{"compound": "Ni (nickel)", "space_group": "Fm-3m", "method": "DFT (PBEsol)", "c12 [GPa]": 184.2, "c44 [GPa]": 146.6, "largest local magnetic moment (spin contribution) [Bohr magnetons]": 0.588, "Poisson's ratio (Voigt–Reuss–Hill average)": 0.298, "longitudinal sound velocity vl (polycrystalline) [km/s]": 6.272, "aggregate shear-wave velocity VS [km/s]": 3.364, "observed": "C12 = 150 GPa (fcc, single crystal), C44 = 124.7 GPa (cubic, single crystal, 298 K), ordered moment = 0.6 μB (fcc, for Ni, 0 K, neutron diffraction), Poisson's ratio = 0.309 (polycrystal, drawn rod, static lateral contraction), longitudinal speed of sound = 6.04 km/s (polycrystal, 295 K), transverse speed of sound = 3 km/s (polycrystal, 295 K)"}